r²SCAN+D3(BJ) run on gamma-GaSe [R3m], sheet, 3 layers finished: E_vac − E_VBM = 5.56 eV [experimental value: GaSe (phase not stated): ionisation energy 5.4 eV]
r2SCAN run on Al3PAs2(11-20) surface [P3m1], 6.0 Å thick layer finished: E_vac − E_VBM = 5.64 eV
PBEsol run on zinc-blende SiGe(1 1 0) surface, H-capped slab of thickness 17.7 Å finished: E_vac − E_VBM = 4.40 eV
PBEsol run on SrZn2Sb2 [P-3m1], (10-11) surface, 6.9 Å film finished: E_vac − E_VBM = 4.29 eV
PBE0@PBE run on InGaAlP3(0 1 0) surface [Cm], 6.0 Å thick layer finished: E_vac − E_VBM = 6.28 eV
r²SCAN+rVV10 run on MoSeTe [P63mc], two-dimensional (2D) nanosheet, layer number N = 1 (remark: doubtful) finished: E_vac − E_VBM = 5.75 eV
PBEsol run on Sc3Al2N5 [I4/mmm], (110) surface, 4.3 Å film finished: E_vac − E_VBM = 3.57 eV
PBE+D3(BJ) run on Sn2S3Se [Cm], two-dimensional (2D) nanosheet, layer count 2 finished: E_vac − E_VBM = 6.21 eV
PBE run on Zn2SeS(1 0 0) surface [Pmn21], 3.9 Å thick layer finished: E_vac − E_VBM = 6.22 eV
PBE run on La2ScInO6 [P21/c], (010) surface, 5.7 Å film finished: E_vac − E_VBM = 4.92 eV
PBE run on TiO2(0 0 1) surface [Pnma], 13.5 Å thick layer finished: E_vac − E_VBM = 6.59 eV [experimental value: TiO2 (P42/mnm): ionisation energy 7.36 eV (single crystal, (001) face, photoelectron spectroscopy)]
PBE run on CdPbSn2Cl8, two-dimensional (2D) nanosheet finished: E_vac − E_VBM = 6.86 eV
optB88-vdW run on BiSbSe2Te [R3m], sheet, 2 layers finished: E_vac − E_VBM = 5.52 eV
HSE03 run on HfZrO4 [P21/c], (001) surface, 5.4 Å film finished: E_vac − E_VBM = 7.65 eV
LDA run on NaNCO(11-20) surface [R3m], 3.5 Å thick layer finished: E_vac − E_VBM = 6.87 eV
PBEsol run on HfSnO4(1 1 0) surface [I41md], 4.8 Å thick layer finished: E_vac − E_VBM = 7.80 eV
PBEsol run on Rb2K3Cl5(0 1 0) surface [C2/m], 8.0 Å thick layer finished: E_vac − E_VBM = 5.48 eV
PBE0@PBE run on Ta2O5(0 1 0) surface [Pmmn], 19.7 Å thick layer finished: E_vac − E_VBM = 7.23 eV
PBE run on wurtzite AlN(10-10) surface [P63mc], 5.4 Å thick layer finished: E_vac − E_VBM = 5.65 eV [experimental value: AlN (P63mc): ionisation energy 9.5 eV (air-exposed epitaxial film, unchanged after sputter and anneal, synchrotron ARUPS)]
LDA run on MoSTe [R3m], two-dimensional (2D) nanosheet, layer count 2 (remark: doubtful) finished: E_vac − E_VBM = 6.09 eV
PBEsol run on wurtzite CdTe [P63mc], (10-10) surface, 4.0 Å film finished: E_vac − E_VBM = 5.34 eV [experimental value: CdTe (phase not stated): ionisation energy 5.78 eV (p-type, quoted as hole affinity)]
LDA run on SnHfS3 [Pnma], (010) surface, 7.4 Å film finished: E_vac − E_VBM = 6.08 eV
r²SCAN+rVV10 run on CrTaO4(1 0 0) surface [Pmn21], 9.1 Å thick layer finished: E_vac − E_VBM = 5.52 eV
r2SCAN run on ScInN2(0 1 0) surface [Pmmn], 9.2 Å thick layer finished: E_vac − E_VBM = 4.20 eV
PBE run on HgSO4, two-dimensional (2D) nanosheet finished: E_vac − E_VBM = 7.43 eV
PW91 run on rutile SnO2(1 0 0) surface [P42/mnm], 11.9 Å thick layer finished: E_vac − E_VBM = 8.13 eV [experimental value: SnO2 (P42/mnm): ionisation energy 7.9 eV]
PBE0@PBE run on Ga2TeSe [P3m1], two-dimensional (2D) nanosheet, layer count 2 (remark: doubtful) finished: E_vac − E_VBM = 6.15 eV
LAK run on Bi2Sb4Te9, two-dimensional (2D) nanosheet finished: E_vac − E_VBM = 5.11 eV
rev-vdW-DF2 run on α-MoTe2, two-dimensional (2D) nanosheet, layer number N = 1 finished: E_vac − E_VBM = 5.06 eV [experimental value: MoTe2 (P63/mmc): ionisation energy 4.9 eV ((0001) face, photoemission)]
PBE run on Ga2Al3As2Sb3(0 1 0) surface [Cm], 4.3 Å thick layer finished: E_vac − E_VBM = 5.19 eV
PBEsol run on rock-salt PbS(0 0 1) surface, 14.7 Å thick layer finished: E_vac − E_VBM = 4.26 eV [experimental value: PbS (Fm-3m): ionisation energy 5 eV (photoemission threshold)]
LDA run on gray tin (Sn), (1 1 0) slab, H-capped slab of thickness 9.2 Å finished: E_vac − E_VBM = 4.51 eV